monoclinic AlB<sub>2</sub>N<sub>3</sub> (C2/m, monoclinic), under 1 GPa; rev-vdW-DF2; calculated energy gap: 2.73 eV
monoclinic Sn<sub>2</sub>Ge<sub>2</sub>SeTe<sub>3</sub> (Pm, monoclinic); rev-vdW-DF2; V/N: 28.8 Å3/atom
trigonal BaCd<sub>2</sub>P<sub>2</sub> (P-3m1, trigonal); r2SCAN meta-GGA (remark: without LO-TO splitting); highest optical phonon frequency at Γ: 258 cm-1; vs experiment: highest zone-centre phonon = 262 cm⁻¹ (powder, Raman)
rhombohedral InGa<sub>2</sub>Al<sub>2</sub>N<sub>5</sub> (R3m, rhombohedral), (11-20) plane strained biaxially by -0.8%; PET-OMat-S (machine-learned potential); V/N: 12.0 Å3/atom
SnGeSe<sub>4</sub>, atomically thin sheet, +2.4% in-plane biaxial strain; GGA-PBE; ionization energy: 6.03 eV
monoclinic InAl<sub>3</sub>O<sub>6</sub> (Cm, monoclinic), ε<sub>biax</sub> = +2.4% in the (010) plane, all other strains zero; GGA-PBEsol; strain energy per atom: 14.30 meV per atom; average in-plane stress (σ<sub>xx</sub> + σ<sub>yy</sub>)/2 (tensile > 0): 8.846 GPa
tetragonal SrCaCu<sub>2</sub>Bi<sub>4</sub> (P4mm, tetragonal); GGA-PBE; V/N: 27.5 Å3/atom
tetragonal FeF<sub>2</sub> (iron(II) fluoride) (P4<sub>2</sub>/mnm, tetragonal), uniaxial strain ∥ [110]: +2%, transverse dimensions constant; GGA-PBEsol (remark: not the ground state); total magnetic moment per atom: 1.33 μB per atom; vs experiment: FeF2 (amorphous): saturation moment per atom = 1.3 μB (film, approximate; saturated at high field, below 21 K, magnetization)
orthorhombic CuBiH<sub>4</sub> (Cmmm, orthorhombic); SevenNet-l3i5 (machine-learned potential) (remark: doubtful: it relaxed to a cell whose proportions differ from the given one's by over 8%); bulk modulus B<sub>0</sub>: 65 GPa
monoclinic MnSb<sub>2</sub>S<sub>4</sub>, ε<sub>biax</sub> = +1.5% in the (001) plane, all other strains zero; r2SCAN+rVV10; largest single-site spin moment (m<sub>max</sub>): 4.407 μ_B; strain energy per atom: 3.263 meV per atom; average in-plane stress (σ<sub>xx</sub> + σ<sub>yy</sub>)/2 (tensile > 0): 1.482 GPa
Cs2TiCl3Br3 (R3m), at 4.5 GPa; PET-OMAD-S (machine-learned potential); V/N: 25.8 Å3/atom
Ce3HfO8 (P4/mmm), at 1.5 GPa; GGA-PBE; relative volume variation: -0.768 %
zincblende cadmium sulphide, (001) plane strained biaxially by -1.5%; r2SCAN+D3(BJ); strain energy per atom: 1.688 meV per atom; average in-plane stress (σ<sub>xx</sub> + σ<sub>yy</sub>)/2 (tensile > 0): -0.703 GPa
rhombohedral SrSnSe<sub>2</sub> (R-3m, rhombohedral); DFT-LDA; effective mass of electrons: 0.20 m_e
Mo2SeTe3 (P3m1); rev-vdW-DF2; effective mass of electrons: 0.51 m_e
cubic BaMgAgN (F-43m, cubic); GGA-PBEsol (remark: without LO-TO splitting); highest optical phonon frequency at Γ: 166 cm-1
FeMn2Pt (Pmmm); GGA-PBE (remark: not the ground state); calculated energy gap: 0.00 eV
trigonal ZrTa<sub>2</sub>B<sub>3</sub> (P-3m1, trigonal); GGA-PBEsol; V/N: 12.6 Å3/atom
monoclinic K<sub>2</sub>TaNbO<sub>6</sub> (Pm, monoclinic); GGA-PBEsol; V/N: 12.7 Å3/atom
monoclinic TiCu (C2/m, monoclinic); GGA-PBE; electronic DOS in a window of about ±0.2 eV centered on the Fermi energy: 1.245 states/eV per atom; spin polarisation near the Fermi level: 0.57 %; largest single-site spin moment (m<sub>max</sub>): 0.514 μ_B
hexagonal FeCo<sub>9</sub> (P-6m2, hexagonal); GGA-PBEsol; total magnetic moment per atom: 1.67 μB per atom
rhombohedral Hf<sub>4</sub>WSi<sub>5</sub> (R-3m, rhombohedral), under 6 GPa; GGA-PBEsol; relative volume variation: -3.886 %
monoclinic BaS<sub>2</sub> (barium disulfide) (C2/c, monoclinic); GGA-PBEsol; bulk modulus B<sub>0</sub>: 40 GPa
wurtzite aluminum phosphide, (11-20) plane strained biaxially by -2.4%; r2SCAN meta-GGA; V/N: 19.9 Å3/atom